Task: estimate the MACE-MPA-0 (machine-learned potential) result for InO₇ScSi₂ (C2, monoclinic).
Answer: formation energy -2.86 eV/atom

Task: estimate the MACE-MPA-0 (machine-learned potential) result for CdO₄SnZn (Pmma, orthorhombic).
Answer: formation energy -1.56 eV/atom

Q: What does r²SCAN give for Hg₈S₃Te₆Zn (P31m, trigonal) (remark: doubtful)?
A: The formation energy is -0.20 eV/atom.

Q: What does r²SCAN give for ordered Sn₀.₂₅Ge₀.₅Si₁.₂₅C (Pm, monoclinic)?
A: The formation energy is 0.60 eV/atom.

Q: What does DFT-LDA give for In3Ga2AlN6 (P3m1) (remark: doubtful: it includes the strain energy of another functional's geometry)?
A: The formation energy is -0.57 eV/atom.

Q: What does GGA-PBEsol give for Al₂O₄Zn spinel?
A: The formation energy is -2.74 eV/atom.
In the lab, it shows a formation enthalpy of -493.6 kcal/mol, or -3.058 eV/atom (gahnite, 298 K).

Q: What does DFT-LDA give for tetragonal NaTaO3 (P4/mbm)?
A: The formation energy is -2.99 eV/atom.
When NaTaO3 (orthorhombic perovskite, Pnma) is measured, the formation enthalpy is -1378 kJ/mol (powder, 298 K, oxide melt solution calorimetry with thermochemical cycle).

Task: estimate the revTPSS result for ordered GeSe₀.₅Te₀.₅ (P2₁/m, monoclinic) (remark: doubtful: it includes the strain energy of another functional's geometry).
Answer: formation energy -0.16 eV/atom

Q: What does GGA-PBEsol give for ordered AlAs₀.₇₅P₀.₂₅ (Cm, monoclinic)?
A: The formation energy is -0.46 eV/atom.

Q: What does GGA-PBE give for MgInAlO4 (R3m) (remark: doubtful: it includes the strain energy of another functional's geometry)?
A: The formation energy is -2.38 eV/atom.

Q: What does GGA-PBEsol give for wurtzite InP?
A: The formation energy is -0.20 eV/atom.
As measured, InP (F-43m) has a formation enthalpy of -88.7 kJ/mol (298 K).

Q: What does PET-OMat-S (machine-learned potential) give for ordered FeS₀.₅Se₀.₅ (P4mm, tetragonal) (remark: doubtful: it includes the strain energy of another functional's geometry)?
A: The formation energy is -0.40 eV/atom.

Q: What does PET-OMAD-S (machine-learned potential) give for AuIn (P4/mmm, tetragonal)?
A: The formation energy is -0.11 eV/atom.
In the lab, AuIn (phase not stated) shows a formation enthalpy of -0.234 eV/atom (298.15 K).

Q: What does PBE+D3(BJ) give for In2Al3P2As3 (Cm) (remark: doubtful: it includes the strain energy of another functional's geometry)?
A: The formation energy is -0.35 eV/atom.

Task: estimate the r²SCAN result for MnRh2Pd2In (Pm) (remark: doubtful: it includes the strain energy of another functional's geometry).
Answer: formation energy -0.34 eV/atom

Q: What does GGA-PBE give for Ba₂O₆SnTa (Fm3̄m, cubic)?
A: The formation energy is -2.55 eV/atom.

Q: What does r²SCAN give for ordered Mg₁.₅CdZn₀.₅BeS₄ (P2, monoclinic)?
A: The formation energy is -1.20 eV/atom.

Task: estimate the MACE-MPA-0 (machine-learned potential) result for CdPbSSe (I4̄m2, tetragonal).
Answer: formation energy -0.48 eV/atom

Task: estimate the GGA-PBE result for ordered HfSn₀.₅Si₀.₅O₄ (Pmm2, orthorhombic).
Answer: formation energy -2.59 eV/atom

Task: estimate the DFT-LDA result for a freestanding sheet of ordered In₀.₅Ga₀.₅S₀.₅Se₀.₅ (R3m, rhombohedral) (1 monolayer) (remark: doubtful: it includes the strain energy of another functional's geometry).
Answer: formation energy -0.55 eV/atom

Task: estimate the GGA-PBEsol result for MnCoPtNi (Pmm2).
Answer: formation energy -0.06 eV/atom

Q: What does GGA-PBE give for RuSiZr (P6̄2m, hexagonal)?
A: The formation energy is -0.94 eV/atom.

Q: What does SevenNet-l3i5 (machine-learned potential) give for AuCuSn₈ (C222, orthorhombic)?
A: The formation energy is -0.03 eV/atom.

Q: What does SevenNet-0 (machine-learned potential) give for AlBiInSb (R3m, rhombohedral)?
A: The formation energy is -0.03 eV/atom.

Task: estimate the RPBE result for Ir₃Ni₃Pd₂Si₈ (Cm, monoclinic) (remark: doubtful: it includes the strain energy of another functional's geometry).
Answer: formation energy -0.53 eV/atom

Task: estimate the SevenNet-0 (machine-learned potential) result for GeNiPdSi (Pmn2₁, orthorhombic) (remark: doubtful: it relaxed to a cell whose proportions differ from the given one's by over 8%).
Answer: formation energy -0.43 eV/atom

Q: What does PET-OMat-S (machine-learned potential) give for ordered NiP₀.₅As₀.₅ (P6̄m2, hexagonal)?
A: The formation energy is -0.33 eV/atom.

Q: What does GGA-PBE give for ordered CoAgSi₁.₅Ge₀.₅ (Pm, monoclinic) (remark: doubtful: it includes the strain energy of another functional's geometry)?
A: The formation energy is -0.06 eV/atom.

Q: What does vdW-DF-C09 give for In4As3N (Pm-3m) (remark: doubtful: it includes the strain energy of another functional's geometry)?
A: The formation energy is 0.20 eV/atom.

Task: estimate the DFT-LDA result for Mo6C5 (C2/m) (remark: doubtful: it includes the strain energy of another functional's geometry).
Answer: formation energy -0.06 eV/atom

Q: What does PET-OMat-S (machine-learned potential) give for TiW3Fe8 (P3m1)?
A: The formation energy is -0.08 eV/atom.

Q: What does revPBE give for HfTiTa2Si8 (Cm) (remark: doubtful: it includes the strain energy of another functional's geometry)?
A: The formation energy is -0.38 eV/atom.